[DFT-HSE06] InGa₅Al₂As₈ in C2, No. 5, under an applied pressure of 1.5 GPa: calculated bandgap = 1.54 eV
[DFT-r2SCAN] CdCrF₆ in R-3, No. 148: atomic volume = 13.3 Å³/atom [experimental value: volume 13.42 Å³/atom (diffraction)]
[r2SCAN+D3(BJ)] TiRe₂S₄Se₂ in P3m1, No. 156, under an applied pressure of 4 GPa: a-axis length = 3.288 angstrom, unit-cell edge length c = 17.84 angstrom, theoretical density = 7.021 g/cc, average nearest-neighbor distance = 2.422 angstrom, minimum first-shell coordination distance d_min of Se = 2.501 angstrom, distance from selenium to the furthest atom in its first coordination sphere = 2.509 angstrom
[SevenNet-l3i5 (machine-learned potential)] MgSc2Pb2 in P4/mbm: atomic volume = 25.2 Å³/atom